Calculated properties

DFT (PBEsol) run on ScZnGe (P-62m) finished: computed band gap = 0.0 eV
DFT (PBE) run on monoclinic Al2In2P3As (Pm) finished: CBM effective mass = 0.32 m0
DFT (PBE) run on w-boron nitride finished: mh* (harmonic average over directions) = 0.693 m0
DFT-LDA run on CuPt-ordered GaAlAs2 (R3m), +1.5% uniaxial strain along [0001] finished: CBM effective mass = 0.06 m0
DFT (PBEsol) run on rhombohedral GaInSc2O6 (R3), (0001) biaxial strain, ε∥ = -2.25%, ε⊥ = 0 finished: avg. in-plane stress (+ = tension) = -12.10 GPa
PBE+U run on rhombohedral Cu2SbFe3O8 (R-3m) finished: atomic volume = 12 A^3/atom
DFT (PBEsol) run on SnSi2 (I-4m2), -0.75% biaxial strain in the (001) plane finished: out-of-plane strain ε⊥ for the (001) orientation = 0.656 %
HSE03 run on rhombohedral AlIn2ScO6 (R3) finished: computed minimum direct band gap = 4.119 eV
DFT (PBE) run on Zr2CdP2 (P4mm), at 10 GPa finished: density of states within about 0.2 eV of the Fermi energy = 0.588 states/eV per atom
GW (G0W0 from PBEsol) run on cubic SrTiO3 (Pm-3m), -1.5% biaxial strain in the (111) plane finished: computed band gap = 3.4 eV; vs experiment: unstrained SrTiO3 (cubic perovskite, Pm-3m): band gap = 3.2 eV
r2SCAN meta-GGA run on bcc elemental ruthenium finished: atomic volume = 14 A^3/atom; vs experiment: Ru (P63/mmc): volume = 13.57 Å³/atom (diffraction)
EAM (force field) run on cubic Al2AgTi (Fm-3m) finished: elastic stiffness c11 = 77.74 GPa, elastic stiffness c12 = 81.79 GPa, elastic stiffness c44 = 43.68 GPa
GFN1-xTB (tight binding) run on fcc metallic silver finished: polycrystalline P-wave velocity = 3.890 km s⁻¹, transverse sound velocity vt of the polycrystalline aggregate = 1.568 km s⁻¹, Debye characteristic temperature from elastic data = 198.4 K; vs experiment: longitudinal speed of sound = 3.65 km/s (isotropic), transverse speed of sound = 1.61 km/s (isotropic), Debye temperature = 226 K
PET-OMat-S+D3(BJ) (machine-learned potential) run on cubic Sn3N4 (tritin tetranitride) (I-43d) (remark: without LO-TO splitting) finished: highest-frequency Γ mode without LO–TO splitting = 691 cm-1
PW91 run on tetragonal Nb2SnPbO6 (P4/mmm) (remark: doubtful: it includes the strain energy of another functional's geometry) finished: ΔEf = -2.0 eV atom⁻¹
optB88-vdW run on monoclinic ordered Ta0.5Nb0.5W (C2/m), C2/m chemical order, 67% hetero-pairs finished: atomic volume = 17 A^3/atom
r2SCAN meta-GGA run on tetragonal Nb2TiN3 (I4/mmm), fixed HfNb2N3 cell finished: density of states within about 0.2 eV of the Fermi energy = 0.527 states/eV per atom
DFT (PBE) run on gallium(III) antimonide-I finished: ΔEf = -0.2 eV atom⁻¹; vs experiment: formation enthalpy = -0.217 eV per atom
DFT (PBE) run on ordered Hf0.75Ti0.25Se2, two-dimensional (2D) nanosheet (remark: doubtful: the gap is so narrow that the bands may be inverted) finished: mh* (harmonic average over directions) = 0.151 m0
MACE-MPA-0+D3(BJ) (machine-learned potential) run on Se (P21/c), -1% biaxial strain in the (001) plane finished: atomic volume = 31 A^3/atom; vs experiment: unstrained Se (P21/c): volume = 29.81 Å³/atom (299 K, diffraction)
DFT (PBE) run on cubic barium dichloride (Fm-3m) finished: a = 7.371 Å, crystallographic density Dx = 3.453 g/cm³, ⟨dNN⟩ = 3.192 Å, shortest Cl–neighbor distance in the first coordination shell = 3.192 Å, distance from Cl to its farthest first-shell neighbor = 3.192 Å; vs experiment: a = 7.311 Å (fluorite); BaCl2 (Pnma): density = 3.92 g/cm³
DFT-LDA run on EuScAl8 (C2/m), -0.75% uniaxial strain along [010] finished: net magnetization = 0.7 μB per atom
GFN1-xTB (tight binding) run on Mo2SSe3 (P-6m2), +1.5% biaxial strain in the (0001) plane, other dimensions held (remark: doubtful: it relaxed to a cell whose proportions differ from the given one's by over 8%) finished: E_strain = 4.368 meV per atom, avg. in-plane stress (+ = tension) = 2.311 GPa
PET-OMat-S+D3(BJ) (machine-learned potential) run on zinc blende cadmium monosulfide (F-43m) finished: Voigt–Reuss–Hill shear modulus = 17.19 GPa, isotropic Young's modulus in the Voigt–Reuss–Hill (VRH) scheme = 46.89 GPa, elastic stiffness c11 = 70.35 GPa, elastic stiffness c12 = 51.19 GPa, elastic stiffness c44 = 25.40 GPa, Poisson's ratio (Voigt–Reuss–Hill average) = 0.364; vs experiment: CdS (P63mc): shear modulus = 15 GPa, Young's modulus = 45 GPa, Poisson's ratio = 0.38
DFT (PBE) run on orthorhombic VMoO5 (vanadyl molybdate) (Amm2) finished: ΔEf = -2.0 eV atom⁻¹
revPBE run on α-quartz SiO2 (P3221) finished: E − E(P41212) = 15.91 meV per atom
DFT (PBEsol) run on tetragonal Pr2CuO4 (praseodymium cuprate) (I4/mmm) finished: atomic volume = 13 A^3/atom; vs experiment: volume = 13.69 Å³/atom (diffraction)
DFT (PBEsol) run on beta-germanium(II) telluride finished: Voigt–Reuss–Hill shear modulus = 45.92 GPa, isotropic Young's modulus in the Voigt–Reuss–Hill (VRH) scheme = 108.3 GPa, elastic stiffness c11 = 174.8 GPa, elastic stiffness c12 = -2.86 GPa, elastic stiffness c44 = 28.55 GPa; vs experiment: GeTe (R3m): shear modulus = 20 GPa (resonant ultrasound spectroscopy at room temperature), Young's modulus = 50.9 GPa (resonant ultrasound spectroscopy at room temperature)
DFT (PBE) run on orthorhombic SnGe2SiO8 (Pmmm), biaxial ε∥ = -0.75%, (001) plane finished: atomic volume = 10 A^3/atom
DFT (PBE) run on CdGe2Br6 (P-3m1) finished: CBM effective mass = 0.35 m0
PBE+D3 run on Al3P2As (Imm2), on the lattice of Ga3P2As finished: computed band gap = 1.4 eV
DFT (PBE) run on cubic Ti5SiN8 (F-43m), (001) biaxial strain, ε∥ = +2%, ε⊥ = 0 finished: CBM effective mass = 0.28 m0